First-principles data

Crystal & Space group & System & expt. & Theory & Remark & Result \\
\hline
Li₃NbS₄ & P4̄3m & on the lattice of Li3CrS4 & - & DFT-PBEsol & - & bulk modulus 15 GPa \\
InGaO₃ & R3c & +1.5% biaxial strain in the (0001) plane & - & AM05 & - & directional harmonic mean hole mass ⟨1/mh*⟩⁻¹ 1.609 m0; strain energy 5.758 meV atom⁻¹; mean in-plane stress (negative in compression) 5.386 GPa \\
W2MoCrN4 & P-3m1 & -0.75% uniaxial strain along [11-20] & - & MACE-MPA-0 (machine-learned potential) & - & atomic volume 9.7 A^3/atom \\
rhodochrosite (MnCO₃) & - & - & ordered moment = 5 μB (calcite, for Mn) & DFT-r2SCAN & not the ground state & largest single-site spin moment (m_max) 4.487 μB \\
NaBiPI & R3m & - & - & DFT-PBEsol & without LO-TO splitting & highest phonon wavenumber at q = 0 (without LO–TO splitting) 261 1/cm \\
InAl2NP2 & P3m1 & on the lattice of GaAl2NP2 & - & DFT-PBE & without LO-TO splitting & highest phonon wavenumber at q = 0 (without LO–TO splitting) 559 1/cm \\
SbAsN2 & - & sheet, +0.75% biaxial strain in its plane & - & DFT-PBE & - & conduction band minimum below the vacuum level 3.05 eV \\
Si₂CGe & Pm & - & - & PET-OMat-S (machine-learned potential) & - & formation energy 0.71 eV atom⁻¹ \\
BaSrHf₂O₆ & P4/mmm & - & - & MACE-MPA-0 (machine-learned potential) & - & formation energy -3.52 eV atom⁻¹ \\
paraelectric LiNbO3 & R-3c & - & LiNbO3 (R3c): band gap = 4.0 eV (approximate value) & HSE06@PBE & - & calculated Eg 4.45 eV \\
Pb₂ZrSnO₆ & P4/mmm & on the lattice of Pb2TiSnO6 & - & DFT-PBEsol & - & directional harmonic mean hole mass ⟨1/mh*⟩⁻¹ 0.441 m0 \\
WC-type MoC & - & at 12 GPa & - & RPBE & - & atomic volume 10.2 A^3/atom \\
Sr₂Zr₂P₃Cl₃ & Amm2 & at 2 GPa & - & SCAN & - & calculated Eg 0.00 eV \\
fluorite-type AuIn₂ & - & - & Debye temperature = 187 K & r²SCAN+D3(BJ) & - & elastic tensor component C44 26.99 GPa; Poisson's ratio νH in the Hill approximation 0.358; polycrystalline longitudinal sound velocity 3.229 km/s; transverse sound velocity vt of the polycrystalline aggregate 1.518 km/s; Debye temperature from elastic wave velocities 178.3 K \\
Sc₂Ru₃Pd₃C₂ & P4̄m2 & on the lattice of Sc2Ru3Ni3C2 & - & revPBE & - & DOS within ~0.2 eV of EF 0.447 states/eV per atom \\
tetragonal perovskite PbTiO₃ & - & - & volume = 12.67 Å³/atom (158 K, diffraction) & rev-vdW-DF2 & - & atomic volume 12.8 A^3/atom \\
purple gold (AuAl₂) & - & - & - & EAM (force field) & - & minimum optical phonon frequency ω_min at the Γ point (imaginary modes negative) 166.5 1/cm \\
Ga3AsSb2 & P3m1 & - & - & MACE-MPA-0 (machine-learned potential) & - & formation energy -0.20 eV atom⁻¹ \\
Mg₂SnGeN₄ & Pc & +2% uniaxial strain along [001] & - & DFT-PBEsol & - & atomic volume 12.9 A^3/atom \\
SnSSe & C2 & - & - & DFT (LDA) & - & atomic volume 24.0 A^3/atom \\
LaYAl₂O₆ & I4̄2m & +3% biaxial strain in the (100) plane & - & DFT-PBE & - & average electron effective mass 0.66 m0 \\
Sn5Ge11 & Pm & +1.6% biaxial strain in the (001) plane, other dimensions held & - & DFT-r2SCAN & - & calculated Eg 0.00 eV \\
BiAsO₄ & I4̄ & - & - & DFT-PBEsol & - & minimum optical phonon frequency ω_min at the Γ point (imaginary modes negative) 49.37 1/cm \\
MnS2 & Fd-3m & - & MnS2 (pyrite, Pa-3): bulk modulus = 65.9 GPa (powder, 300 K, synchrotron XRD in diamond anvil cell) & DFT-PBE & - & bulk modulus 43 GPa \\
ordered Sn₀.₅Si₀.₅O₂ & P2₁ & +0.75% uniaxial strain along [001] & - & HSE06@PBE & - & calculated minimum direct band gap 4.988 eV \\
Al₆N₅As & P3m1 & - & - & DFT-PBEsol & - & density 3.463 g/cm³; average nearest-neighbor distance ⟨dNN⟩ 1.937 Å; unit-cell edge length a 3.072 Å; c 18.00 Å; average distance from the As site to its 4 nearest neighbors 2.939 Å \\
ordered W₀.₇₅Mo₀.₂₅Se₂ & P6̄m2 & on the lattice of W3MoS8 & - & rSCAN & - & average electron effective mass 0.37 m0 \\
LiSb3O8 & P21/c & at 3 GPa & - & DFT-PBEsol & - & maximum first-shell Li–neighbour separation r_max 2.117 Å; volumetric strain -2.001 % \\
ordered Ge₀.₆₂₅Si₀.₃₇₅ & Pmm2 & - & - & DFT-r2SCAN & - & atomic volume 21.7 A^3/atom \\
FeO & I4̄m2 & - & FeO (Fm-3m): ordered moment = 4.03 μB (for Fe, for the composition Fe₀.₉₉O, at 8 K, by neutron diffraction, on a powder) & DFT (LDA) & - & DOS within ~0.4 eV of EF 1.107 states/eV per atom; largest single-site spin moment (m_max) 2.235 μB \\
Au4InGe & P-6m2 & - & - & DFT-PBE & - & density 14.02 g/cm³; average nearest-neighbor distance ⟨dNN⟩ 2.809 Å; unit-cell edge length a 4.816 Å; c 5.752 Å; d_avg (Au site to first-shell neighbours) 3.048 Å \\
W₃MoSe₄Te₄ & Cm & - & - & PBE+D3(BJ) & - & atomic volume 21.9 A^3/atom \\